In the lab, unstrained Ni3S2 (R32) shows a volume of 13.50 Å³/atom (diffraction).
Task: estimate the PBE result for heazlewoodite (trinickel disulphide) (-1.5% isotropic strain within the (0001) plane).
Answer: volume 13.2 Å³ per atom

Q: What does PBE give for Ga2InPSb2 (Imm2, no. 44)?
A: The volume is 29.0 Å³ per atom.